First-principles data

PET-MAD-S 1.6+D3(BJ) (machine-learned potential) predicts that orthorhombic Hg<sub>4</sub>MgSe<sub>4</sub>Te (Imm2) has a mean atomic volume of 29.8 Å³ per atom. r²SCAN+SOC gives the tetragonal MoRu<sub>2</sub>Al(110) surface (P4/mmm) (6.3 Å thick film) (remark: doubtful: it includes the strain energy of another functional's geometry) a surface energy per unit area of 2.65 J m⁻². In experiments on CuGa2 (P4/mmm), the volume is 15.59 Å³/atom (diffraction). r²SCAN gives θ-CuGa<sub>2</sub> a mean atomic volume of 15.2 Å³ per atom. r²SCAN predicts that tetragonal TaNb<sub>4</sub>Si<sub>3</sub> (I4/mcm) has a mean density of states in a window of roughly ±0.4 eV centred on E<sub>F</sub> of 0.514 states/eV per atom. SevenNet-l3i5 (machine-learned potential) gives tetragonal Cs<sub>2</sub>ZnCl<sub>5</sub> (P4/mmm) a c<sub>44</sub> of 5.29 GPa, a maximum phonon frequency at Γ (simulation cell) of 188.0 cm-1, a Poisson's ratio (Voigt–Reuss–Hill average) of 0.319, a polycrystalline longitudinal sound velocity of 2.228 km/s, a polycrystalline transverse sound velocity of 1.148 km/s and a Θ<sub>D</sub> (elastic) of 116.6 K. r²SCAN+rVV10 gives orthorhombic ZrNiSi (Pnma) (remark: doubtful: the average over energy may be far from the value at the Fermi level itself, and can even change the other way) a mean density of states in a window of roughly ±0.4 eV centred on E<sub>F</sub> of 0.426 states/eV per atom. HSEsol predicts that a neutral vacancy on the Si sublattice (V<sub>Si</sub>) (site 1 of 7) in monoclinic Si<sub>7</sub>Ge<sub>2</sub>Sn<sub>5</sub> (Cm) (periodic cell with 42 atoms) (remark: doubtful: the moment doesn't fit the electron count, so bands are partly filled on this k-mesh) has a calculated HOMO-LUMO gap of 0.000 eV, a net spin magnetisation per cell of 0.999 μ_B and a largest on-site spin moment of 0.120 μ_B. PBEsol gives rhombohedral Pb<sub>7</sub>S<sub>6</sub>Te (R-3m) a calculated maximum gap around the Fermi energy of 0.270 eV and a calculated HOMO-LUMO gap of 0.270 eV. HSE06 gives a neutral vacancy on the W sublattice (V<sub>W</sub>) (4-fold site) in tetragonal W<sub>4</sub>C<sub>3</sub> (I4/mmm) (35-atom cell, C-rich growth conditions) (remark: doubtful: it includes the strain energy of another functional's geometry) an energy of formation of 1.49 eV. PBEsol predicts that a neutral Se-on-Ti antisite defect (Se<sub>Ti</sub>) (3-fold site) in tetragonal Ti<sub>5</sub>B<sub>2</sub>Se (I4/mcm) (32-atom cell, chemical potentials of the pure elements) has an energy of formation of 1.40 eV. PBEsol gives a neutral vacancy on the Mn sublattice (V<sub>Mn</sub>) in monoclinic Ca<sub>2</sub>MnSnSe<sub>4</sub> (P2/m) (32-atom cell, chemical potentials of the pure elements) an energy of formation of 0.82 eV. HISS gives trigonal Mg<sub>2</sub>NiO<sub>3</sub> (P-3m1) a largest on-site spin moment of 1.759 μ_B. PBEsol gives a neutral vacancy on the Si sublattice (V<sub>Si</sub>) in cubic BaSrSi (F-43m) (periodic cell with 24 atoms) (remark: doubtful: the moment doesn't fit the electron count, so bands are partly filled on this k-mesh) a net spin magnetisation per cell of 1.484 μ_B and a largest on-site spin moment of 0.033 μ_B. r²SCAN+D3(BJ) predicts that a sheet of monoclinic NbFeSe<sub>2</sub> (P2<sub>1</sub>/c) (2-layer) has a cleavage energy E<sub>cl</sub> of 0.45 J m⁻². SevenNet-0 (machine-learned potential) predicts that rhombohedral Fe<sub>2</sub>PtNi<sub>5</sub> (R3m) has a c<sub>44</sub> of 46.55 GPa and a Poisson's ratio (Voigt–Reuss–Hill average) of 0.388. r²SCAN+rVV10 predicts that Sn substituting for Cu in chalcopyrite CuGaTe2 (I-42d) (1 in 8) (remark: doubtful: it includes the strain energy of another functional's geometry) has a substitutional energy of 2.13 eV.